First-principles data

PET-OMAD-S (machine-learned potential) predicts that elpasolite Cs2NaScF6 [Fm-3m] (remark: without LO-TO splitting) has a top zone-centre optical mode of 477 cm⁻¹.
As measured, unstrained LaH2 (Fm-3m) has a volume of 15.17 Å³/atom (diffraction). DFT (PBE) gives fluorite-type lanthanum dihydride [Fm-3m, No. 225] (biaxially strained by -1% in the (001) plane) a cell volume per atom of 15.0 Å3/atom.
PBEsol+D3(BJ) predicts that ZnH2O2 [P-3m1] (remark: doubtful) has a hole effective mass m<sub>h</sub>* harmonically averaged over directions of 1.208 m₀.
Measurements on unstrained GeO2 (P42/mnm) find a volume of 9.21 Å³/atom (diffraction). PET-OMat-S+D3(BJ) (machine-learned potential) predicts that rutile germanium dioxide [P4<sub>2</sub>/mnm, No. 136] (biaxially strained by +0.75% in the (001) plane) has a cell volume per atom of 9.7 Å3/atom.
When unstrained KTaO3 (perovskite, Pm-3m) is measured, the density is 6.97 g/cm³. r2SCAN meta-GGA predicts that potassium tantalate (KTaO<sub>3</sub>) [Pm-3m, No. 221] (biaxially strained by -3.6% in the (001) plane) has a theoretical density of 7.401 g cm⁻³, a mean NN distance of 2.106 Å, a minimum distance from Ta to its nearest neighbors of 1.926 Å, a first-shell Ta bond distance (max.) of 2.026 Å and an out-of-plane strain normal to (001) of 1.423 %.
r2SCAN meta-GGA predicts that beta-lithium aluminide [Fd-3m, No. 227] (under uniaxial strain of +1.5% in the [111] direction) has an electronic DOS in a window of about ±0.2 eV centered on the Fermi energy of 0.135 states/eV per atom, a direction-averaged Drude plasma frequency of 2.589 eV, a Drude ħω_p (c-axis component) of 2.998 eV, a direction-averaged ρλ of 43.83 10⁻¹⁶ Ω m², a basal-plane resistivity scaling figure of merit (ρ<sub>0λ</sub>) of 54.83 10⁻¹⁶ Ω m² and a c-axis resistivity scaling figure of merit (ρ<sub>0λ</sub>) of 31.28 10⁻¹⁶ Ω m².
As measured, unstrained SiC (3C, F-43m) has a hole mass of 0.45 m_e. DFT (PBE) gives 3C-silicon carbide [F-43m, No. 216] (under uniaxial strain of +1% in the [001] direction) a hole effective mass m<sub>h</sub>* harmonically averaged over directions of 0.489 m₀, a strain energy E<sub>s</sub> of 1.041 meV atom⁻¹ and a σ<sub>uniaxial</sub> (tensile > 0) of 3.252 GPa.
r2SCAN meta-GGA predicts that ZrSiC<sub>2</sub> [R3m, No. 160] (remark: doubtful: the gap is so narrow that the bands may be crossed or inverted) has a computed minimum direct band gap of 0.271 eV.
DFT-LDA gives BeTe [F-43m] (at 2 GPa) a Poisson's ratio (Hill) of 0.242, a longitudinal wave velocity of the polycrystalline aggregate of 4.936 km s⁻¹, a transverse wave speed c<sub>T</sub> in a polycrystalline solid of 2.880 km s⁻¹ and a Θ<sub>D</sub> (elastic) of 345.6 K.
Experiment gives Ti (P63/mmc) a resistivity of 45.35 μΩ cm (α, hexagonal close-packed, single crystal, in the basal plane, 298 K), a resistivity of 48 μΩ cm (single crystal, along c, 273 K) and an electron–phonon coupling constant of 0.38 (hcp). DFT (PBEsol) gives α-Ti [P63/mmc] an ab-plane electron-phonon resistivity at 300 K of 51.44 μΩ·cm, a phonon resistivity ρ<sub>ph</sub> parallel to c at T = 300 K of 49.48 μΩ·cm, a λ of 0.630 and a mean free path l<sub>e</sub> of conduction electrons at 300 K of 2.576 nm.
DFT (PBEsol) predicts that CaZn2N2 [P-3m1] has a conduction-band effective mass of 0.13 m₀.
Experimentally, TiB2 (P6/mmm) has a shear modulus of 263 GPa, a Young's modulus of 530 GPa (hexagonal), a C11 of 690 GPa (single crystal), a C12 of 49 GPa (by resonant ultrasound spectroscopy, on a single crystal) and a C13 of 101 GPa (hexagonal). DFT (PBEsol) predicts that AlB2-type titanium diboride [P6/mmm, No. 191] has an electronic DOS in a window of about ±0.4 eV centered on the Fermi energy of 0.123 states/eV per atom, a Hill shear modulus of 270.9 GPa, an E<sub>Hill</sub> of 606.5 GPa, a C<sub>11</sub> of 680.0 GPa, a C<sub>12</sub> of 69.90 GPa and a C<sub>13</sub> of 108.8 GPa.
DFT (PBEsol) predicts that AlBP<sub>2</sub> [P-4m2, No. 115] (at 10 GPa) (remark: without LO-TO splitting) has a top zone-centre optical mode of 715 cm⁻¹.
DFT (PBEsol) gives beryllium (Be) [P6<sub>3</sub>/mmc, No. 194] (+2.4% [0001] uniaxial strain, lateral dimensions fixed) a mean NN distance of 2.241 Å, a minimum distance from Be to its nearest neighbors of 2.241 Å and a first-shell Be bond distance (max.) of 2.253 Å.
Measurements on SrMoO4 (I41/a) find a shear modulus of 33.4 GPa (Hill average from single-crystal elastic constants, ultrasonic pulse), a Young's modulus of 87 GPa, a C11 of 119 GPa (ultrasound velocities), a C12 of 62 GPa (tetragonal, single crystal, 298 K), a C13 of 48 GPa (tetragonal, single crystal, 298 K) and a C33 of 104.2 GPa (tetragonal). DFT (PBEsol) predicts that scheelite-type strontium molybdate [I4<sub>1</sub>/a, No. 88] has a Hill shear modulus of 33.68 GPa, an E<sub>Hill</sub> of 87.43 GPa, a C<sub>11</sub> of 120.2 GPa, a C<sub>12</sub> of 62.00 GPa, a C<sub>13</sub> of 46.10 GPa and a C<sub>33</sub> of 104.4 GPa.
DFT (PBEsol) predicts that TiAlCu<sub>2</sub> [P4mm, No. 99] has a compression modulus of 139 GPa.
As measured, FeAs2 (Pnnm) at ambient pressure has a volume of 15.19 Å³/atom (diffraction). LAK predicts that iron diarsenide (FeAs<sub>2</sub>) [Pnnm, No. 58] (at 10 GPa) has a cell volume per atom of 14.6 Å3/atom.
Measurements on unstrained TiC (face-centred cubic, Fm-3m) find a resistivity of 68 μΩ cm (298 K). DFT (PBEsol) gives rock salt titanium carbide [Fm-3m, No. 225] (+1.12% shear deformation between [110] and [001]) a resistivity ρ at 300 K of 12.3 μΩ·cm.
Measurements on unstrained ZnO (P63mc) find a hole mass of 0.59 m_e (overall value). PBE+D3(BJ) predicts that zincite (zinc oxide) (biaxially strained by +3.6% in the (0001) plane) has a hole effective mass m<sub>h</sub>* harmonically averaged over directions of 0.466 m₀, a strain energy E<sub>s</sub> of 17.05 meV atom⁻¹ and a mean biaxial stress (tension positive) of 6.309 GPa.
DFT-LDA predicts that Lu3PbC [Pm-3m] (remark: without LO-TO splitting) has a top zone-centre optical mode of 469 cm⁻¹.
Experiment gives unstrained AlN (wurtzite, P63mc) a band gap of 6.2 eV (298 K). HSE06@PBE gives w-aluminum nitride (under uniaxial strain of -3% in the [1-100] direction) a computed minimum direct band gap of 5.711 eV.
Experimentally, Zr (P63/mmc) has a shear modulus of 34.8 GPa (polycrystal, 293 K, annealed high-purity rod) and a Poisson's ratio of 0.35 (298 K, grade 702, commercial purity). Experimentally, Zr (hcp, P63/mmc) has a Young's modulus of 94.5 GPa (average). DFT (PBEsol) predicts that Zr [Fm-3m] has an electronic DOS in a window of about ±0.2 eV centered on the Fermi energy of 1.426 states/eV per atom, an avg. Fermi velocity v<sub>F</sub> of 5.071 10⁵ m/s, a Hill shear modulus of 33.41 GPa, an E<sub>Hill</sub> of 89.82 GPa, an energy relative to hcp of 31.72 meV atom⁻¹ and a Poisson's ratio (Hill) of 0.344.
SevenNet-l3i5 (machine-learned potential) gives B2 W<sub>0.5</sub>Mo<sub>0.5</sub> a formation enthalpy of -0.04 eV/atom.
DFT (PBEsol) predicts that Zr<sub>3</sub>MoAl<sub>2</sub>N<sub>2</sub> [P3m1, No. 156] has an electronic DOS in a window of about ±0.2 eV centered on the Fermi energy of 0.382 states/eV per atom.
r2SCAN meta-GGA gives CaZn<sub>2</sub>As<sub>2</sub> [P-3m1, No. 164] a computed bandgap energy of 0.88 eV.
r²SCAN+D4 predicts that Ga4Sb3P [P-43m] has a ΔE<sub>mix</sub> vs. F-43m GaSb and F-43m GaP of 52.70 meV atom⁻¹.
rVV10 gives YScGaN<sub>3</sub> [P3m1, No. 156] (biaxially strained by -2.25% in the (0001) plane) a computed bandgap energy of 0.75 eV.
HSE06@PBE predicts that Cd<sub>2</sub>ZnS<sub>3</sub> [Imm2, No. 44] has a computed bandgap energy of 2.32 eV.
PBE+D3 gives villiaumite (sodium fluoride) (under uniaxial strain of -1% in the [110] direction) a hole effective mass m<sub>h</sub>* harmonically averaged over directions of 2.411 m₀, a strain energy E<sub>s</sub> of 0.268 meV atom⁻¹ and a σ<sub>uniaxial</sub> (tensile > 0) of -0.676 GPa.
PET-OMAD-S (machine-learned potential) gives RhZn [Pm-3m, No. 221] a longitudinal wave velocity of the polycrystalline aggregate of 5.289 km s⁻¹, a transverse wave speed c<sub>T</sub> in a polycrystalline solid of 2.764 km s⁻¹ and a Θ<sub>D</sub> (elastic) of 390.4 K.
DFT-LDA predicts that CsCl-type CaCd has a C<sub>44</sub> of 36.21 GPa, a Poisson's ratio (Hill) of 0.269, a longitudinal wave velocity of the polycrystalline aggregate of 3.794 km s⁻¹, a transverse wave speed c<sub>T</sub> in a polycrystalline solid of 2.134 km s⁻¹ and a Θ<sub>D</sub> (elastic) of 240.6 K.
Measurements on LiO (P63/mmc) at ambient pressure find a density of 2.31 g/cm³. Measurements on LiO (P63/mmc) at ambient pressure find a = 3.164, c = 7.724 Å (diffraction). DFT (PBEsol) gives hexagonal lithium peroxide [P6<sub>3</sub>/mmc, No. 194] (at 4.5 GPa) a lattice parameter a of 3.073 Å, a lattice parameter c of 7.425 Å, a theoretical density of 2.510 g cm⁻³, a mean NN distance of 1.767 Å, a minimum distance from Li to its nearest neighbors of 1.931 Å and a first-shell Li bond distance (max.) of 2.084 Å.